First-principles data

## tetragonal NaCrOS (I4_1md, #109)
r2SCAN results
formation enthalpy: -1.58 eV atom⁻¹

## tetragonal Al2W2O9 (I4/m, #87)
r2SCAN results
formation enthalpy: -2.57 eV atom⁻¹

## monoclinic Na3TlAg2O6 (C2/m, #12)
r²SCAN+rVV10 results
formation enthalpy: -0.93 eV atom⁻¹

## tetragonal FeCrWO6 (P-42_1m, #113)
PBE+U results
formation enthalpy: -2.08 eV atom⁻¹

## orthorhombic GdScS3 (Pnma, #62)
r²SCAN+rVV10 results
formation enthalpy: -2.31 eV atom⁻¹

## Rb2AgHgF6 (I4/m)
r2SCAN results
formation enthalpy: -2.11 eV atom⁻¹

## monoclinic Na3LaAl2P4 (P2/m, #10)
r2SCAN results
formation enthalpy: -0.88 eV atom⁻¹

## NdYOs3Si3 (P4/nmm)
r2SCAN results
formation enthalpy: -0.74 eV atom⁻¹

## monoclinic Mn5Ni3As4 (Pm, #6)
r2SCAN results
formation enthalpy: -0.39 eV atom⁻¹

## triclinic Si2N2H3Cl13 (P1, #1)
r²SCAN+rVV10 results
formation enthalpy: -0.77 eV atom⁻¹

## tetragonal Pt9Pb (I4/mmm, #139)
r2SCAN results
formation enthalpy: -0.03 eV atom⁻¹

## monoclinic Rb2AgFeCl6 (C2/m, #12)
r²SCAN+rVV10 results
formation enthalpy: -1.59 eV atom⁻¹

## hexagonal TbRu3B2 (P6/mmm, #191)
PBE results
formation enthalpy: -0.46 eV atom⁻¹

## Zr2Ta3Cl2 (P-4m2)
PBE results
formation enthalpy: -0.58 eV atom⁻¹

## cubic Ti3Sb (Fm-3m, #225)
PBE results
formation enthalpy: -0.21 eV atom⁻¹

## tetragonal U2Os4Ir2B (I4/mmm, #139)
r2SCAN results
formation enthalpy: -0.41 eV atom⁻¹

## cubic Li2MgPb (Fm-3m, #225)
r²SCAN+rVV10 results
formation enthalpy: -0.30 eV atom⁻¹

## tetragonal Li4SnS4 (P-42_1c, #114)
PBEsol results
formation enthalpy: -1.04 eV atom⁻¹

## AgRuO3 (R-3c)
r2SCAN results
formation enthalpy: -0.71 eV atom⁻¹

## monoclinic Li2SrAs2 (P2_1/m, #11)
r²SCAN+rVV10 results
formation enthalpy: -0.95 eV atom⁻¹

## hexagonal LuCuS2 (P6_3mc, #186)
HSEsol results
formation enthalpy: -1.58 eV atom⁻¹

## cubic NaTaO3 (Pm-3m, #221)
r2SCAN results
formation enthalpy: -2.88 eV atom⁻¹
experiment: NaTaO3 (orthorhombic perovskite, Pnma): formation enthalpy -1378 kJ/mol, or -2.856 eV/atom (powder, 298 K, oxide melt solution calorimetry with thermochemical cycle)

## monoclinic TlAuS2 (P2/c, #13)
r²SCAN+rVV10 results
formation enthalpy: -0.18 eV atom⁻¹

## EuDy2S4 (Pnma)
r2SCAN results
formation enthalpy: -2.45 eV atom⁻¹

## KAu4Ga4 (I422)
r2SCAN results
formation enthalpy: -0.34 eV atom⁻¹

## monoclinic BiCuF6 (C2/m, #12)
r2SCAN results
formation enthalpy: -2.06 eV atom⁻¹

## cubic Zn3BeSe4 (P-43m, #215)
HSE06 results
formation enthalpy: -0.87 eV atom⁻¹

## orthorhombic ErIrGe (Pnma, #62)
PBE results
formation enthalpy: -0.93 eV atom⁻¹

## trigonal Au4AlSn5 (P3m1, #156)
r2SCAN results
formation enthalpy: -0.12 eV atom⁻¹

## Ba2TeBr2Cl (I4/mmm)
PBE results
formation enthalpy: -2.03 eV atom⁻¹

## marcasite-type RuSb2 (Pnnm, #58)
optB86b-vdW results
formation enthalpy: -0.21 eV atom⁻¹
experiment: formation enthalpy -50.4 kJ/mol (give or take 0.016, by direct synthesis calorimetry)

## rhombohedral Mg2GaB2 (R-3m, #166)
r2SCAN results
formation enthalpy: -0.14 eV atom⁻¹